Q: What does PBEsol give for orthorhombic InCuPbS₃ (Ama2)?
A: The mean atomic volume is 20.1 Å3/atom.

Task: estimate the rigid-ion Morse (force field) result for tetragonal Ca₄Ti₃O₁₀ (I4/mmm) (pressurized to 10 GPa).
Answer: mean atomic volume 11.2 Å3/atom

Task: estimate the r2SCAN result for trigonal In₂Al₆Sb₅As₃ (P3m1) (biaxial ε∥ = -1%, (0001) plane).
Answer: mean atomic volume 27.9 Å3/atom

Task: estimate the PBEsol result for Sc2PtCu2 (I4/mmm).
Answer: mean atomic volume 15.7 Å3/atom

Q: What does SevenNet-0 (machine-learned potential) give for tetragonal Mn₇Ru (I4/mmm)?
A: The mean atomic volume is 11.1 Å3/atom.

Task: estimate the SevenNet-l3i5 (machine-learned potential) result for MnCo3Te2Se2 (Cmm2).
Answer: mean atomic volume 19.4 Å3/atom

Q: What does PBEsol give for cubic Mg₂RuH₆ (Fm3̄m) (uniaxial [111] strain of -1%)?
A: The mean atomic volume is 7.8 Å3/atom.

Task: estimate the rev-vdW-DF2 result for α-WCl₆ (pressurized to 6 GPa).
Answer: mean atomic volume 20.4 Å3/atom
Experimentally, WCl6 (R-3) at ambient pressure has a volume of 25.50 Å³/atom (diffraction).

Task: estimate the PBEsol result for orthorhombic Fe₅Ni₆Al (Immm) (uniaxial [001] strain of +0.75%).
Answer: mean atomic volume 10.9 Å3/atom

Task: estimate the PBEsol result for tetragonal Ni₂B (I4/mcm) (uniaxial [001] strain of -0.5%).
Answer: mean atomic volume 8.5 Å3/atom
When unstrained Ni2B (I4/mcm) is measured, the volume is 8.82 Å³/atom (diffraction).

Task: estimate the HSE06+D3 result for triclinic C₄H₂₀B₄Cl₂N₂O₆ (P1̄) (pressurized to 3 GPa).
Answer: mean atomic volume 8.0 Å3/atom

Q: What does MACE-MPA-0 (machine-learned potential) give for tetragonal Hf₅Mn₄Cu (P4/mmm) (uniaxial [110] strain of +1.2%)?
A: The mean atomic volume is 16.2 Å3/atom.